Calculated properties

indium monosulfide in P6<sub>3</sub>/mmc, hexagonal, at 8 GPa by GLLB-SC -> mean electron effective mass 0.48 electron masses [lab value: InS (orthorhombic, Pnnm) at ambient pressure: electron mass = 0.4 m_e]
C<sub>5</sub>H<sub>5</sub>NO<sub>3</sub>S in P2<sub>1</sub>/c, monoclinic, at 4 GPa by rVV10 (remark: doubtful) -> hole mass (harmonic mean over directions) 5.886 m_e
C<sub>6</sub>H<sub>4</sub>S<sub>4</sub> in P2<sub>1</sub>/c, monoclinic, at 4.5 GPa by PBEsol+D3(BJ) -> hole mass (harmonic mean over directions) 1.471 m_e
AlC<sub>2</sub>SiTi<sub>4</sub> in P-6m2, hexagonal by DFT (r2SCAN) -> formation energy -0.86 eV per atom
In<sub>2</sub>N<sub>7</sub>Sc<sub>2</sub>Y<sub>3</sub> in I4/mmm, tetragonal by PET-OMat-S (machine-learned potential) -> volume 13.4 Å³ per atom
C<sub>6</sub>Cs<sub>2</sub>FeLiN<sub>6</sub> in Fm-3m, cubic by DFT (LDA) (remark: doubtful: it includes the strain energy of another functional's geometry) -> formation energy -0.16 eV per atom
CoGe<sub>4</sub>Pt<sub>3</sub>Zr<sub>4</sub> in Pm, monoclinic by DFT (LDA) (remark: doubtful: it includes the strain energy of another functional's geometry) -> formation energy -0.99 eV per atom
C<sub>18</sub>H<sub>10</sub>S<sub>4</sub> in P-1, triclinic, at 6 GPa by r2SCAN+D3(BJ) -> lattice constant a 6.423 Å, lattice constant b 6.850 Å, lattice constant c 7.753 Å, density 1.946 g/cm³, mean distance to the nearest neighbour 1.234 Å, shortest distance from S to its first shell of neighbours 1.639 Å
VGaF3 in Pm-3m by PBEsol+U -> net magnetic moment 0.00 μB per atom
Ni<sub>7</sub>Ta in P-6m2, hexagonal by DFT (r2SCAN) (remark: without LO-TO splitting) -> highest zone-center phonon frequency 292 cm⁻¹
Pd<sub>3</sub>Sn in P6<sub>3</sub>/mmc, hexagonal, on the lattice of Ni3Sn by DFT (r2SCAN) -> density of states within about 0.2 eV of the Fermi level 0.248 states/eV per atom
FeGaHfPd in F-43m, cubic by rMS-RPBEl (remark: not the ground state) -> formation energy -0.53 eV per atom
KAlO2 in Pbca, +0.8% biaxial strain in the (001) plane by DFT-PBEsol -> volume 14.4 Å³ per atom [lab value: unstrained KAlO2 (Pbca): volume = 14.35 Å³/atom (diffraction)]
C<sub>13</sub>H<sub>10</sub>N<sub>4</sub>O<sub>5</sub> in C2, monoclinic by RS-DDH -> calculated band gap 4.08 eV
Cu3AgCd2Si2S8 in C2 by hybrid DFT (HSE06) -> calculated band gap 2.24 eV
GaVZn in P6<sub>3</sub>/mmc, hexagonal, at 6 GPa by PBEsol+SOC -> net magnetic moment 0.33 μB per atom
HfRb<sub>4</sub>Se<sub>4</sub> in I-42m, tetragonal, +0.75% biaxial strain in the (001) plane by RS-DDH -> calculated band gap 4.25 eV
PbTe<sub>7</sub>Zn<sub>6</sub> in R3m, rhombohedral by PET-OMat-S (machine-learned potential) -> formation energy -0.42 eV per atom
BrCdCl<sub>2</sub>K in P4/mmm, tetragonal by DFT-PBEsol -> lowest optical phonon at the zone centre (negative if imaginary) -50.77 cm⁻¹, mean electronic relative permittivity 3.543, long-wavelength refractive index (mean over directions) 1.882, birefringence (extraordinary less ordinary index) 0.070
AlGeHf in Cmcm, orthorhombic, +1.5% biaxial strain in the (001) plane, other dimensions held by DFT (r2SCAN) -> calculated band gap 0.00 eV
Cu<sub>3</sub>Mo<sub>2</sub>Ni<sub>3</sub> in P-6m2, hexagonal, +2.4% shear strain between [0001] and [11-20] by EAM (force field) (remark: doubtful: the cells may differ in a second way, such as a distortion that only some of them made, so their differences needn't come from the stated change) -> energy relative to the unstrained cell -5.735 meV/atom, shear stress -0.486 GPa
PdB2SiO6 in R-3 by RPA@r2SCAN (remark: doubtful: a missing or small moment may come from starting with too little spin, or none) -> formation energy -2.13 eV per atom
Mg<sub>2</sub>Pb<sub>2</sub>SSe<sub>3</sub> in P4mm, tetragonal, at 1.5 GPa by hybrid DFT (HSE06) -> calculated smallest direct gap 1.515 eV
La2Pt8P in Amm2 by rMS-RPBEl (remark: doubtful: it includes the strain energy of another functional's geometry) -> formation energy -0.95 eV per atom